compound, symmetry, system, method, calculated VBM–CBM gap [eV], experiment
KYTe2, "R-3m, No. 166", -, HSE06, 1.95, -
zinc-blende ZnS, F-43m, -, HSE06@PBE, 3.40, "band gap = 3.6 eV (sphalerite, at Γ)"
BeO, "P4_2/mnm, No. 136", -, PBE+D3(BJ), 7.27, "BeO (wurtzite, P63mc): band gap = 10.6 eV"
WSiC2, "P-4m2, No. 115", -, vdW-DF-cx, 0.00, -
trigonal LiNbO3, -, at 8 GPa, AM05, 3.48, "LiNbO3 (R3c) at ambient pressure: optical gap = 3.78 eV (single crystal, indirect, non-reduced crystal, optical absorption)"
c-BAs, -, +1.2% (111) biaxial strain, GW (G₀W₀@PBEsol), 1.69, "unstrained BAs (zincblende, F-43m): band gap = 1.82 eV"
NaPF6, "Fm-3m, No. 225", "biaxially strained by +4.5% in the (001) plane, cell otherwise fixed", HSE06@PBE, 9.47, -
Ga3AlP4, I-42m, on the lattice of Ga3AlAs4, HSE06@PBE, 1.97, -
Pt2Si, I4/mmm, "+3% biaxial strain in the (001) plane, other dimensions held", r²SCAN, 0.00, -
K3OI, "Pm-3m, No. 221", at 4 GPa, PBEsol, 1.39, -
rock-salt LiBr, "Fm-3m, No. 225", -, r2SCANh, 6.69, band gap = 7.95 eV (NaCl structure)
antifluorite Rb2Se, -, +1.2% (001) biaxial strain, HSE06@PBE, 2.60, -